First-principles data

CuNiS<sub>3</sub>Sb in P2<sub>1</sub>2<sub>1</sub>2<sub>1</sub>, (001) in-plane biaxial strain of -1%
functional: DFT-r2SCAN
average volume per atom: 18.5 Å^3/atom

Pb3GeTeSSe2 in C2/m, constrained to the Pb3SnTeSSe2 lattice
functional: DFT-HSE06
calculated direct band gap: 0.935 eV

CO2 in Fm-3m
functional: SevenNet-l3i5 (machine-learned potential)
formation energy: 2.07 eV/atom

triclinic tetrathiafulvalene (C<sub>6</sub>H<sub>4</sub>S<sub>4</sub>), at 1 GPa
functional: r²SCAN+rVV10
average volume per atom: 13.1 Å^3/atom
experimental value: C6H4S4 (P-1) at ambient pressure: volume = 14.46 Å³/atom (100 K, diffraction)

InN<sub>3</sub>SbSc<sub>3</sub> in P3m1
functional: r²SCAN+rVV10
formation energy: -1.31 eV/atom

hexagonal SnTi<sub>3</sub>
functional: DFT (LDA)
calculated band gap E<sub>g</sub>: 0.00 eV

CPRu<sub>2</sub>Tb in Cmcm
functional: DFT-PBEsol
formation energy: -0.73 eV/atom

CsTaAs2O8 in C2/m, +0.5% biaxial strain in the (010) plane
functional: DFT (LDA)
calculated direct band gap: 3.194 eV

PtSSe in P2/m, P2/m ordering, 67% unlike pairs
functional: HSE06+D3
calculated band gap E<sub>g</sub>: 1.00 eV

MgZn3STe3 in Amm2
functional: TASK
m<sub>e</sub>*: 0.20 m_0

Ca3CdO4 in Pmmm
functional: DD-r²SCANH
calculated band gap E<sub>g</sub>: 4.56 eV

AlCr<sub>2</sub>Ru<sub>3</sub> in P4/mmm
functional: DFT-PBEsol
unit cell dimension a: 2.909 Å
lattice parameter c: 9.073 Å
mass per unit volume: 9.391 g/cm^3
mean distance to the closest neighbouring atom: 2.535 Å

Pb2ErNbO6 in Fm-3m
functional: DFT-r2SCAN
magnetic moment per atom: 0.30 μB/atom

C<sub>3</sub>H<sub>9</sub>ClSn in P2<sub>1</sub>/m, at 2 GPa
functional: r²SCAN+D3(BJ)
remark: doubtful
directional harmonic mean hole mass ⟨1/m<sub>h</sub>*⟩⁻¹: 2.233 m_0

HfMo<sub>2</sub>N<sub>4</sub>Nb in P-3m1, P-3m1 ordering, 33% unlike pairs
functional: PET-OMat-S (machine-learned potential)
shear modulus (VRH average): 140.7 GPa
modulus of elasticity (Hill average): 365.0 GPa
frequency of the highest optical mode at Γ in the computed cell: 622.6 cm-1
energy difference ΔE with respect to the P3m1 ordered configuration: 0.444 meV per atom
Poisson's ratio (Voigt–Reuss–Hill average): 0.297
longitudinal acoustic velocity (polycrystalline average): 6.938 km/s

AsCsKNa in P-3m1, using the CsKNaP cell parameters
functional: r²SCAN0
calculated band gap E<sub>g</sub>: 1.81 eV